DFT results

crystal & symmetry & case & functional & remark & result & expt. \\
\hline
tetragonal AlZnHf2 & P4/mmm & - & MACE-MPA-0 (machine-learned potential) & - & bulk modulus 107 GPa & - \\
tetragonal BiZrTi & P4/nmm & - & PET-OMat-S (machine-learned potential) & - & lowest optical phonon at the zone centre (negative if imaginary) 54.71 cm⁻¹ & - \\
In3Se4 & R-3m & -3.6% uniaxial strain along [1-100] & HSE06+D3(BJ) & - & density of states within about 0.2 eV of the Fermi level 0.149 states/eV per atom; energy relative to the unstrained cell 7.993 meV/atom; uniaxial stress, positive in tension -3.043 GPa & - \\
orthorhombic C7H13Cl2N & P2_12_12_1 & pressurized to 0.5 GPa & HSE06+D3(BJ) & doubtful: the cell isn't fully relaxed & calculated band gap 6.47 eV & - \\
V3WCN2 & Imm2 & +2.4% biaxial strain in the (010) plane, other dimensions held & r²SCAN & - & mean distance to the nearest neighbour 2.061 Å; shortest distance from N to its first shell of neighbours 2.072 Å; longest distance from N to its first shell of neighbours 2.175 Å & - \\
6H-ZnS & P63mc & -2% biaxial strain in the (10-10) plane & r²SCAN & - & volume 19.1 Å³/atom & unstrained ZnS (8-layer polytype, P63mc): volume = 19.71 Å³/atom (diffraction) \\
rhombohedral FeInZn3O6 & R3m & - & r²SCAN & doubtful & volume 12.0 Å³/atom & - \\
In2Al6Sb5As3 & P3m1 & - & HSE06 & - & calculated band gap 0.37 eV & - \\
rhombohedral Pt2PdSi4 & R-3m & under biaxial strain of -2.4% in the (0001) plane & CHGNet 0.3.0 (machine-learned potential) & - & volume 15.5 Å³/atom & - \\
La5AgS8 & I-4 & +0.8% biaxial strain in the (100) plane & HSE06 & - & lattice constant c 8.814 Å; density 5.298 g/cm³; mean distance to the nearest neighbour 2.863 Å; shortest distance from La to its first shell of neighbours 2.872 Å; longest distance from La to its first shell of neighbours 3.255 Å; strain normal to the (100) plane -0.597 % & - \\
B2 RuTa & - & pressurized to 3 GPa & AM05+SOC & - & volume 15.2 Å³/atom & RuTa (Pm-3m) at ambient pressure: volume = 16.19 Å³/atom (diffraction) \\
tetragonal Ti3Sr2BaO9 & P4/mmm & under biaxial strain of +2% in the (100) plane & rigid-ion Morse (force field) & - & volume 12.6 Å³/atom & - \\
monoclinic CdAsP & C2 & pressurized to 2 GPa & LDA & - & density of states within about 0.2 eV of the Fermi level 0.311 states/eV per atom & - \\
Sc6S2Se2Te5 & C2/m & - & HSE06+D3(BJ) & - & calculated smallest direct gap 1.372 eV & - \\
monoclinic NiPt2Fe & P2/m & - & LDA & - & volume 12.9 Å³/atom & - \\
hexagonal BiPbRb & P6_3mc & - & r²SCAN & - & bulk modulus 19 GPa & - \\